When BiLaSb (space group P4/nmm, no. 129) is calculated with r²SCAN+rVV10, the density is 8.23 g/cm³, the cohesive energy is 4.01 eV/atom and the states at Fermi level is 0.639 per eV per atom.

When the (010) facet of BaBiPt2Sn (space group P21/m, no. 11) is calculated with r²SCAN+rVV10, the work function is 3.76 eV.

We ran HSE06 on O3PbTi (space group Pbam, no. 55) (remark: without LO-TO splitting) and found that its highest zone-center phonon frequency is 782 cm⁻¹. Experiment gives O3PbTi (tetragonal perovskite, P4mm) a highest zone-centre phonon of 626.8 cm⁻¹ (ceramic, 300 K, unpolarised Raman).

When Ba3Ga4O9 (space group P-1, no. 2) is calculated with HSE06 with spin-orbit coupling where it matters, at 300 K, the density-of-states mass of the electrons in HSE06 is 0.39 mₑ.

We ran r²SCAN+rVV10, without spin-orbit coupling, averaged at 300 K, over all directions on S2Sr (space group I4/mcm, no. 140) and found that its mean hole mass is 0.55 mₑ.

We ran r2SCAN on Al4BaNi (space group Pmma, no. 51) and found that its mean energy of a set of vacancies is 1.22 eV.

When RhAl15Bi8As8 (space group C2) is calculated with r²SCANh, the density is 5.42 g/cm³ and the energy above competing phases is 172 meV/atom.

We ran r2SCAN on the (130) facet of C2SiTa4 (space group Cmcm, no. 63) and found that its work function is 4.11 eV.

We ran r2SCAN on F4NiPb (space group P21/c, no. 14) and found that its volume is 13.6 Å³ per atom.

We ran r2SCAN on the (0001) facet of Fe6Nb7 (space group R-3m, no. 166) (remark: on the Nb side of (0001), next to Nb) and found that its barrier to splitting adsorbed H2O in r2SCAN is 0.25 eV, its energy of H2O's fragments side by side in r2SCAN is -2.79 eV and its transition-state energy for splitting H2O in r2SCAN is -0.589 eV.

When CuFSrTe (space group P4/nmm, no. 129) is calculated with HSE06, the computed least direct gap is 2.54 eV and the computed band gap with spin-orbit coupling is 2.33 eV.

We ran r²SCAN+rVV10 on the (101) surface of LiTeBr4 (space group P-1) and found that its surface energy is 0.15 J/m².